Computed values

monoclinic NbWSi4(100) surface (C2/m), film thickness 12.0 Å
functional: PET-OMAD-S (machine-learned potential)
surface energy γ: 2.14 J/m^2

La5Sb3 (P63/mcm), neutral H interstitial, 32-atom cell, La-rich
functional: GGA-PBEsol
formation energy: -1.00 eV

alpha-quartz silica, neutral missing Si atom, 27 atoms/cell
functional: GGA-PBE
average nearest-neighbor outward relaxation at the defect site: -0.097 Å
max. displacement of host atoms: 0.463 Å

C15 HfV2 (Fd-3m), neutral antisite vanadium on the Hf sublattice, 24 atoms/cell
functional: r²SCAN
near-Fermi-level density of states (DOS, window half-width ≈ 0.4 eV): 2.015 states/eV per atom

cubic rhenium trioxide, Re-site Ta, site fraction 1/8
functional: GGA-PBEsol
remark: doubtful: the k-mesh, or the interpolation on it, may be too coarse
near-Fermi-level density of states (DOS, window half-width ≈ 0.4 eV): 0.222 states/eV per atom

Li4H8O4Br3Cl (Pm)
functional: GGA-PBEsol
relative permittivity εr (electronic contribution, averaged over directions): 2.985
n∞ (orientational average): 1.728

CdZnTe2, (110) thin film, thickness of about 9 Å, with substitution of the outermost Te by S
functional: GGA-PBEsol
E_vac − E_CBM: 4.46 eV

cubic Al3InP4 (P-43m)
functional: GGA-PBE
ΔH_mix relative to InP (F-43m) and AlP (F-43m): 12.65 meV per atom

berndtite (tin disulfide) (P-3m1), nanosheet, 4-layer-thick film
functional: DFT-LDA
ionization potential (IP): 6.78 eV
measured: SnS2 (P-3m1): ionisation energy 6.54 eV

B20 osmium monosilicide(001) surface, film thickness 9.6 Å
functional: GGA-PBE
average distance from each atom to its closest neighbor: 2.381 Å
slab thickness between the outermost nuclei: 8.317 Å
minimum distance between any two atoms: 2.303 Å

orthorhombic PdNiSi2(010) surface (Pmc21), film thickness 11.7 Å
functional: r²SCAN
remark: doubtful: it includes the strain energy of another functional's geometry
surface energy γ: 1.85 J/m^2

rhombohedral GeSb2Se2Te2 (R3m)
functional: LAK
mh* (harmonic average over directions): 0.353 m_0

Li7Sn2 (Cmmm), Cd substituting for Sn (next to 14 Li), 1 in 8
functional: GGA-PBEsol
near-Fermi-level density of states (DOS, window half-width ≈ 0.4 eV): 0.245 states/eV per atom

zinc-blende BP (F-43m)
functional: GGA-PBEsol
isotropic aggregate VP: 11.35 km s⁻¹
isotropic aggregate VS: 7.380 km s⁻¹
Debye temperature (elastic): 1066 K
measured: Debye temperature 950 K (calorimetric, T→0 limit from published cryogenic heat capacities)

hexagonal ZrCl3 (zirconium trichloride) (P63/mcm), Zr-site Ti, 25% Ti doping
functional: PBE+D3(BJ)
remark: doubtful
near-Fermi-level density of states (DOS, window half-width ≈ 0.4 eV): 0.293 states/eV per atom
near-EF spin polarization: 47.81 %
total spin magnetic moment of the cell: 0.667 μB
largest local magnetic moment (spin contribution): 0.601 μB

W4SeTe7 (Pm), sheet, 1 layer
functional: optB86b-vdW
remark: doubtful: it includes the strain energy of another functional's geometry
E_form: -0.06 eV atom⁻¹